First-principles data

CaHf₄O₉ in I4̄, tetragonal | r2SCAN | volume: 11.8 Å³ per atom
Ge₄LaNi₉ in I4/mcm, tetragonal | r2SCAN | volume: 13.1 Å³ per atom
Ba₂Ge₂Ni in P1̄, triclinic | r2SCAN | volume: 28.2 Å³ per atom
AlFe₄Sb₂Ta₃ in Imm2, orthorhombic | r2SCAN | volume: 15.4 Å³ per atom
Pd₄Rh₄TeZn₆ in P4mm, tetragonal | r2SCAN | volume: 14.7 Å³ per atom
BaGaO₆RaTa in F4̄3m, cubic | r2SCAN | volume: 13.4 Å³ per atom
LiTi3O4 in P-31m | r2SCAN | volume: 10.3 Å³ per atom
CCTO (CaCu₃O₁₂Ti₄) | r2SCAN | volume: 10.1 Å³ per atom [observed: volume 10.09 Å³/atom (diffraction)]
AlLi₇Nb₂O₁₀ in P1̄, triclinic | r2SCAN | volume: 8.9 Å³ per atom
Ca₃F₂N₂Sr in P2/c, monoclinic | HSE06 | volume: 16.6 Å³ per atom
Ba2WRe2O12 in P-1 | r2SCAN | volume: 18.1 Å³ per atom
Ag₃Al₅S₉ in P1, triclinic | r2SCAN+rVV10 | volume: 21.2 Å³ per atom
CsZr2N3 in I4/mmm | HSE06 | volume: 16.3 Å³ per atom
As₂O₆Sr in P3̄1m, trigonal | r2SCAN | volume: 12.5 Å³ per atom
Pd₂Pt₄Te₁₁ in P3̄m1, trigonal | r2SCAN+rVV10 | volume: 25.9 Å³ per atom
Hf₁₁NiO₂₄ in P1̄, triclinic | r2SCAN | volume: 11.4 Å³ per atom
AgCsSTe₂Zr in P2₁/m, monoclinic | r2SCAN+rVV10 | volume: 30.4 Å³ per atom
BCd₁₅Cu₈In₇S₃₂Zn in P1, triclinic | r2SCANh | volume: 22.5 Å³ per atom
Hg₂Pt₃Zn₂ in C2/m, monoclinic | LDA | volume: 16.6 Å³ per atom
NbO₁₂ScSi₃Zr in I4₁md, tetragonal | r2SCAN0 | volume: 10.4 Å³ per atom
MgHf12InGe4C6 in P-6 | r2SCAN | volume: 16.4 Å³ per atom
Cs₂Ir₅O₁₀ in P2₁/m, monoclinic | r2SCAN | volume: 17.2 Å³ per atom
BaMoO₆Ta₂ in P6̄2m, hexagonal | r2SCAN | volume: 14.6 Å³ per atom
CuGa₂Ge₄O₁₂ in C2, monoclinic | r2SCAN+U+rVV10 | volume: 12.1 Å³ per atom